With SCAN, we obtain for Pb$_{2}$GeSSe$_{2}$ (No. 71) a calculated band gap of 0.16 eV. With PBE0@PBE, we obtain for rock-salt AgBr (No. 225) a calculated band gap of 2.68 eV. Experiment gives it a band gap of 2.68 eV (4.2 K, analysis of the indirect optical absorption edge). Calculations on GeSn4C (P3m1) with vdW-DF-cx yield a calculated band gap of 0.00 eV. Calculations on Hf$_{3}$GeO$_{8}$ (No. 215) with r²SCAN yield a calculated band gap of 4.82 eV. Calculations on ordered Sc$_{0.5}$Al$_{0.5}$N (No. 123) with WC yield a calculated band gap of 0.62 eV. With PBEsol, we obtain for hexagonal diamond (C) a calculated band gap of 3.04 eV. As measured, C (diamond, Fd-3m) has a band gap of 5.45 eV (298 K). Calculations on ordered PbS$_{0.25}$Se$_{0.25}$Te$_{0.5}$ (No. 25) with HSE06 yield a calculated band gap of 0.91 eV. With HSE06@PBE, we obtain for In3GaSe4 (P3m1) (-1% uniaxial strain along [11-20]) a calculated band gap of 1.02 eV.